DFT results

With rev-vdW-DF2, we obtain for BaSiN2 (space group P-6m2, #187) (remark: doubtful) a formation energy of 1.1 eV per atom. With HSE06, we obtain for CrAlO2Cl2 (space group Pmm2, #25) (+3% uniaxial strain along [010], other dimensions held) a magnetic moment of 0.5 μB per atom. With PBEsol, we obtain for HfSi2O6 (space group C222, #21) (remark: doubtful) a hole mass (harmonic mean over directions) of 2.193 m_e. With PBE, we obtain for Ga6Al2PAs7 (space group P3m1, #156) (remark: doubtful: it includes the strain energy of another functional's geometry) a formation energy of -0.4 eV per atom. With PET-OMat-S (machine-learned potential), we obtain for NaSb (space group P4/mmm, #123) (+2% biaxial strain in the (001) plane, other dimensions held) an energy relative to the unstrained cell of 4.815 meV/atom and a mean in-plane stress, positive in tension of 1.460 GPa. Experimentally, BaTiO3 (R3m) has a volume of 12.85 Å³/atom (diffraction). With rigid-ion Morse (force field), we obtain for rhombohedral BaTiO3 (space group R3m) (remark: doubtful) a volume of 13 Å³ per atom. Calculations on h-BN (space group P63/mmc) (-2.4% uniaxial strain along [1-100]) with rVV10 yield an energy relative to the unstrained cell of 13.82 meV/atom and a uniaxial stress, positive in tension of -20.39 GPa. With PBE, we obtain for Ge11Sn (space group P3m1) a formation energy of 0.0 eV per atom. Calculations on VN (space group P-6m2, #187) (on the lattice of TaN) with PBEsol yield a mean Fermi velocity of 2.161 10⁵ m/s. With MACE-MPA-0 (machine-learned potential), we obtain for GeSn2N4 (space group P21/m, #11) (+5.4% shear strain between [100] and [010]) an energy relative to the unstrained cell of 2.937 meV/atom and a shear stress of 1.272 GPa. Calculations on Na2La2Si3O10 (space group I4/mmm, #139) with PBE yield an electron effective mass of 0.43 electron masses. Calculations on antifluorite Rb2S (space group Fm-3m, #225) with LDA yield a hole mass (harmonic mean over directions) of 3.508 m_e.